DFT results

r2SCAN gives Ag4Si (space group Cmmm, orthorhombic) (at the lattice parameters of Pd4Si) a mean distance to the nearest neighbour of 2.442 Å and a mean distance from the Ag site to its 2 nearest neighbours of 2.446 Å. r2SCAN+D3(BJ) gives Ti3PtSe8 (space group P-3m1, trigonal) (at the lattice parameters of Hf3PtSe8) a lowest optical phonon at the zone centre (negative if imaginary) of 13.09 cm⁻¹. PET-OMAD-S (machine-learned potential) predicts that Al5GaSn (space group P4/mmm, tetragonal) has a bulk modulus of 64 GPa. MACE-MPA-0 (machine-learned potential) predicts that K3NbO4 (space group I4/mmm, tetragonal) has an energy of formation of -1.86 eV per atom. PBEsol predicts that Cu2NiZrO4 (space group P2/m, monoclinic) has a bulk modulus of 141 GPa. PBEsol predicts that Ag3Co (space group I4/mmm) (remark: not the ground state) has a bulk modulus of 129 GPa. HSE06 predicts that MnRhPtGa (space group F-43m, cubic) (at the lattice parameters of MnRhPtAl) has a calculated band gap of 0.00 eV. r2SCAN gives AgHg2BS4 (space group Pmn21) a mean electron mass of 0.14 electron masses. HSE06 gives Mo6PtGa (space group Pm-3) (remark: doubtful) a density of states within about 0.2 eV of the Fermi level of 0.443 states/eV per atom. PBEsol gives K2TiTaO6 (space group Fm-3m, cubic) a calculated band gap of 0.00 eV. r2SCAN predicts that Ca2BiSb2 (space group Immm) (-1.2% biaxial strain in the (100) plane) (remark: without LO-TO splitting) has a top optical phonon of 189 cm⁻¹. r2SCAN+rVV10 gives Sc5SbBi4 (space group Immm, orthorhombic) an energy of formation of -0.93 eV per atom. r2SCAN gives Sc2MnNbO7 (space group Cm) a largest spin moment on one atom of 3.252 μB. PBEsol gives ordered RbMgP0.5As0.5 (space group P4mm, tetragonal) a bulk modulus of 27 GPa. optB86b-vdW predicts that RaAu2I6 (space group I4/mmm) (remark: doubtful: the cell's symmetry or starting geometry may have kept it from a lower structure) has a volume of 37.6 Å³ per atom. PET-OMAD-S (machine-learned potential) predicts that CaZnGa2Al (space group I-4m2, tetragonal) has a volume of 18.8 Å³ per atom. DD-r2SCANH gives BaCdS2O8 (space group R-3, rhombohedral) (at the lattice parameters of BaMgS2O8) a calculated band gap of 9.00 eV. HSE06 gives wurtzite InN ((10-10) biaxial strain, ε = -3%) a calculated band gap of 0.73 eV. Measurements on unstrained InN (P63mc) find a band gap of 0.7 eV (300 K, direct). PBEsol predicts that CuO (space group P42/mmc, tetragonal) (at the lattice parameters of AgO) has a density of states within about 0.2 eV of the Fermi level of 0.616 states/eV per atom and a mean Fermi velocity of 2.780 10⁵ m/s. LAK predicts that Cs2KIrBr6 (space group Fm-3m, cubic) has a calculated band gap of 2.04 eV. PBEsol predicts that Ti4Cr4C3N (space group I4mm) has a lowest optical phonon at the zone centre (negative if imaginary) of 186.7 cm⁻¹. optB86b-vdW predicts that Hf2Sn3S10 (space group P-3m1, trigonal) has a mean electron mass of 0.53 electron masses. PBEsol+SOC predicts that RhNiCu (space group P3m1, trigonal) has a density of states within about 0.2 eV of the Fermi level of 1.200 states/eV per atom, a largest spin moment on one atom of 0.645 μB and a largest orbital moment on one atom, in size of 0.056 μB. RPA@r2SCAN predicts that PdSn2 (space group Fm-3m) has an energy of formation of -0.39 eV per atom. Measurements on PdSn2 (I41/acd) find a formation enthalpy of -150 kJ/mol (at 300 K, by direct drop calorimetry). r2SCAN predicts that MgIr3 (space group Imm2, orthorhombic) (-2.25% (001) biaxial strain, out-of-plane dimension fixed) (remark: without LO-TO splitting) has a top optical phonon of 379 cm⁻¹. PBEsol gives Pb5S4Te (space group I-4m2) a lowest optical phonon at the zone centre (negative if imaginary) of -28.72 cm⁻¹. HSE06 predicts that SrLaZn2Ga2 (space group P-3m1, trigonal) has a density of states within about 0.2 eV of the Fermi level of 0.422 states/eV per atom. RS-DDH gives Ag3AsO4 (space group R3c, rhombohedral) a calculated smallest direct gap of 1.955 eV. Experimentally, Ag3AsO4 (P-43n) has a band gap of 1.55 eV (powder, diffuse reflectance). MACE-MPA-0 (machine-learned potential) gives Mo2CSi (space group Pmn21, orthorhombic) (remark: without LO-TO splitting) a top optical phonon of 476 cm⁻¹. HSE06 predicts that ordered Sn0.25Ge0.25Si0.5O2 (space group Immm, orthorhombic) has a calculated smallest direct gap of 4.703 eV and a hole mass (harmonic mean over directions) of 1.309 m_e. MACE-MPA-0 (machine-learned potential) predicts that Zr3Sc3Ru2Pt4 (space group I4/mmm, tetragonal) has a volume of 18.1 Å³ per atom. HSE06 gives Cs5CuO2Te (space group P4/mmm, tetragonal) a calculated smallest direct gap of 1.932 eV.